{"compound": "rhombohedral Lu3MoO6", "space_group": "R-3", "method": "PET-OMat-S (machine-learned potential)", "shear modulus (Hill average) [GPa]": 66.87, "Young's modulus (Hill average) [GPa]": 175.8, "elastic constant C11 [GPa]": 258.7, "elastic constant C12 [GPa]": 101.3, "elastic constant C13 [GPa]": 122.4, "elastic constant C33 [GPa]": 213.3}
{"compound": "BaPd2Au4", "space_group": "I4/mmm", "method": "PBEsol", "volume [Å³/atom]": 19.2}
{"compound": "Cu4Hg2SiGeS8", "space_group": "Pm", "method": "CHGNet 0.3.0 (machine-learned potential)", "remark": "without LO-TO splitting", "highest zone-center phonon frequency [cm-1]": 355}
{"compound": "tetragonal ordered AuBr0.5I0.5", "space_group": "P-42_1m", "system": "-1% uniaxial deformation along [110]", "method": "PET-MAD-S 1.6+D3(BJ) (machine-learned potential)", "remark": "without LO-TO splitting", "highest zone-center phonon frequency [cm-1]": 229}
{"compound": "trigonal W2Mo2S7Se", "space_group": "P3m1", "system": "(0001) plane strained biaxially by -1.5%", "method": "HSE06+D3(BJ)", "calculated band gap [eV]": 1.12}
{"compound": "monoclinic Y2SSe2", "space_group": "C2/m", "system": "with the lattice vectors of Sc2SSe2", "method": "HSE06", "calculated band gap [eV]": 1.32}
{"compound": "trigonal SrAg2S2", "space_group": "P-3m1", "method": "WC", "hole mass (harmonic mean over directions) [m_e]": 0.316}
{"compound": "monoclinic Pb2MgSn3Se6", "space_group": "C2/m", "method": "PBEsol", "lowest optical phonon at the zone centre (negative if imaginary) [cm⁻¹]": 35.02}
{"compound": "Ti3Nb3W2Al4", "space_group": "I4/mmm", "method": "vdW-DF-C09", "density of states within about 0.4 eV of the Fermi level [states/eV per atom]": 0.776}
{"compound": "orthorhombic MoInO4", "space_group": "Cmmm", "method": "PBEsol", "shear modulus (Hill average) [GPa]": 80.04, "Young's modulus (Hill average) [GPa]": 211.6, "Poisson's ratio (Hill average)": 0.322, "longitudinal speed of sound in a polycrystal [km/s]": 6.931, "transverse speed of sound in a polycrystal [km/s]": 3.554, "elastic Debye temperature [K]": 517.6}
{"compound": "tetragonal Hf2GaSb3", "space_group": "P-4m2", "system": "at p = 4.5 GPa", "method": "r²SCAN", "remark": "without LO-TO splitting", "highest zone-center phonon frequency [cm-1]": 210}
{"compound": "W3Mo6MnCr2", "space_group": "Imm2", "method": "PBEsol", "calculated band gap [eV]": 0.00}
{"compound": "orthorhombic Ni2AuCu", "space_group": "Cmmm", "method": "LDA+SOC", "net magnetic moment [μB/atom]": 0.10}
{"compound": "trigonal YLaAl2Si2", "space_group": "P-3m1", "method": "HSE06", "remark": "without LO-TO splitting", "highest zone-center phonon frequency [cm-1]": 450}
{"compound": "SrIn2S4", "space_group": "I422", "method": "PET-MAD-S 1.6+D3(BJ) (machine-learned potential)", "formation energy [eV/atom]": -1.32}
{"compound": "tetragonal Cs2CdCl3I", "space_group": "I4mm", "method": "HISS+SOC", "calculated smallest direct gap [eV]": 3.923}
{"compound": "trigonal GeAs4STe6", "space_group": "P-3m1", "method": "rVV10", "formation energy [eV/atom]": -0.04}
{"compound": "monoclinic Be2Si2As3P", "space_group": "C2", "method": "HSE06", "calculated band gap [eV]": 1.62}
{"compound": "monoclinic Ba2Nb2O7", "space_group": "C2/m", "system": "-1.5% uniaxial deformation along [010]", "method": "r²SCAN", "volume [Å³/atom]": 20.3}
{"compound": "γ-indium monoselenide", "system": "-3% uniaxial deformation along [1-100]", "method": "PBEsol+D3(BJ)", "lowest optical phonon at the zone centre (negative if imaginary) [cm⁻¹]": 36.55}
{"compound": "cubic LaInF6", "space_group": "Fm-3m", "method": "PBEsol", "formation energy [eV/atom]": -3.28}
{"compound": "hexagonal Ni3Sn", "space_group": "P6_3/mmc", "system": "(0001) plane strained biaxially by +0.8%", "method": "HSE06", "calculated band gap [eV]": 0.00, "lab value": "unstrained Ni3Sn (P63/mmc): band gap = 0 eV (metallic, no gap)"}
{"compound": "RbInGeBr6", "space_group": "P312", "method": "MS0", "volume [Å³/atom]": 37.3}
{"compound": "tetragonal RbKMg2As2", "space_group": "P4mm", "method": "PBEsol", "bulk modulus [GPa]": 27}